Calculated properties

With r2SCAN, we obtain for F₆GdK₃ (space group #14) a dE_g/dP of 3.3 meV/GPa, a calculated volume deformation potential of the band gap aV of -0.11 eV, a calculated hydrostatic deformation potential of the lowest direct gap (dE/d ln V) of -2.77 eV, a volume dependence of the magnetic moment, ∂ln m/∂ln V of 0.00 and a bulk modulus of 32.6 GPa.
As measured, O4SeSiTb2 (Pbcm) has a volume of 14.25 Å³/atom (153 K, diffraction). Calculations on O₄SeSiTb₂ (space group #57) with r2SCAN yield a cell volume per atom of 14 Å³ per atom.